DFT results

[PBE+D3] Ag₄In₂SnSb in Pmm2, at 1.5 GPa: calculated Eg = 0.0 eV
[PBEsol] SnSi₇ in R3, -1.5% equibiaxial strain in (112̄0): calculated Eg = 0.0 eV
[PBE] AlIn3As4 in P-43m (remark: doubtful: the gap is so narrow that the bands may be crossed or inverted): calculated Eg = 0.0 eV
[HSE06@PBE] SnSSe, two-dimensional (2D) nanosheet: calculated Eg = 1.6 eV
[HSE06@PBE] As₂Sb₂SeTe₅ in Pm, (001) biaxial strain, ε∥ = +1%, ε⊥ = 0 (remark: doubtful: the k-points may have missed a band edge, or a crossing of bands): calculated Eg = 0.4 eV
[PBEsol] SnSiO₄ in F4̄3m: calculated Eg = 2.8 eV
[WC] hafnium titanate (HfTiO₄) in P4/mmm: calculated Eg = 1.4 eV [lab value: HfTiO4 (orthorhombic, Pbcn): optical gap = 3.42 eV (film, annealed, indirect allowed transition, XPS Hf:Ti 0.38:0.62, optical absorption)]
[HSE06@PBE] alumina (Al₂O₃) in R3̄: calculated Eg = 7.8 eV [lab value: Al2O3 (phase not stated): band gap = 8.8 eV (direct)]
[PW91] SnSTe in F4̄3m, fixed MoSTe cell: calculated Eg = 0.0 eV
[HSE06] HfZrTiGeO8 in I-4: calculated Eg = 4.9 eV
[HSE06@PBE] MoSSe in P3m1, -0.5% equibiaxial strain in (0001): calculated Eg = 1.0 eV [lab value: MoSSe (P3m1): band gap = 1.96 eV (film, 1 layer, 13 K, scanning tunnelling spectroscopy)]
[PBE] LiNbF6 in R-3: calculated Eg = 5.3 eV